Calculated properties

Sb2SiZn(11-20) slab (#160), 6.4 Å thick by PET-OMAD-S (machine-learned potential) -> surface energy 0.4 J/m²
ThCr2Si2-type As2BaPd2, neutral Pd-site vacancy, 25 atoms per supercell, pure elements as reference by PET-OMat-S (machine-learned potential) -> formation energy 0.7 eV
CoCuHf2 (#123), neutral Cu-site vacancy, 32 atoms per supercell, pure elements as reference by PBEsol -> formation energy 0.9 eV
CuP2 (P21/c), (001) surface, 7.0 Å film by PBE+D3(BJ) -> calculated band gap 0.0 eV [lab value: bulk CuP2 (P21/c): band gap = 1.55 eV (optical absorption edge at room temperature)]
InGaS2, neutral Ga vacancy in a sheet, 36-atom cell by PBE -> height between the outermost atoms 5.057 Å, mean outward shift of the defect site's first shell of neighbours -0.557 Å, largest shift of a host atom 1.319 Å
GeSi7Sn2 (#8) by r2SCAN -> mean electron effective mass 0.28 electron masses
tungsten trisulfide (#130), two-dimensional structure, 1 layer thick by SCAN -> electron affinity 4.8 eV
zinc-blende GaN (F-43m), (110) surface, 9.5 Å film by PBEsol -> ionization potential 5.8 eV [lab value: GaN (P63mc): ionisation energy = 7.5 eV (p-type; sum of electron affinity and band gap)]
As4Ga5Sb (#8), neutral As antisite on the Ga site (site 5 of 5), 30 atoms per supercell, pure elements as reference by r2SCAN (remark: doubtful: it includes the strain energy of another functional's geometry) -> formation energy 2.0 eV
NbS4W (#187), neutral W antisite on the Nb site, 24 atoms per supercell, pure elements as reference by PET-OMat-S (machine-learned potential) (remark: doubtful: it includes the strain energy of another functional's geometry) -> formation energy 0.3 eV
lithium chloride (#71), Se replacing Cl, +1.5% (110) epitaxial strain, dopant fraction 1/27 by PBEsol -> calculated widest gap near the Fermi level 4.543 eV, calculated gap between filled and empty levels 0.118 eV [lab value: undoped LiCl (phase not stated): band gap = 9.4 eV (minimum gap)]
CsO4Se (#141) by SevenNet-l3i5 (machine-learned potential) -> formation energy -0.9 eV per atom
L12 MnPt3(1 1 1) slab (#221), 4.5 Å thick by PBE -> largest spin moment on one atom 4.036 μB
titanium (#225) by r2SCAN -> density of states within about 0.2 eV of the Fermi level 1.569 states/eV per atom, mean Fermi velocity 3.473 10⁵ m/s
AlGa2InO6 (#146), neutral In-site vacancy, 40 atoms per supercell, pure elements as reference by PBE -> formation energy 7.4 eV
AuCuSn8 (#21) by PBE -> lattice constant a 6.542 Å, lattice constant b 11.80 Å, lattice constant c 6.574 Å, density 7.917 g/cm³, mean distance to the nearest neighbour 2.820 Å, shortest distance between two atoms 2.807 Å
Al2O7Rb2Sb2 (#164) by PBE -> volume 19 Å³ per atom
NbTa (#221) by WC (remark: doubtful: it includes the strain energy of another functional's geometry) -> energy of mixing from Nb and Ta in the Im-3m structure -1.901 meV/atom
SnSi2 (Imma), (100) surface, 6.1 Å film, hydrogen-capped by r2SCAN -> electron affinity 3.6 eV
MnVO4 (Cmmm), Pt substituting for Mn, 1 in 4 by RPBE -> density of states within about 0.4 eV of the Fermi level 0.370 states/eV per atom, spin polarisation near the Fermi level 6.53 %, largest spin moment on one atom 2.669 μB
rubidium aluminate (#227) by r²SCAN+D4 -> calculated band gap 4.2 eV
In2NP(11-20) slab (#156), 5.8 Å thick by LAK -> calculated band gap 0.8 eV
rock-salt yttrium arsenide (#225), Sb replacing As, substituted fraction x = 1/16 by PBEsol -> density of states within about 0.4 eV of the Fermi level 0.126 states/eV per atom
germanane (germanium monohydride) (#164), two-dimensional structure, 1 layer thick by r²SCAN+rVV10 -> hole mass (harmonic mean over directions) 0.112 m_e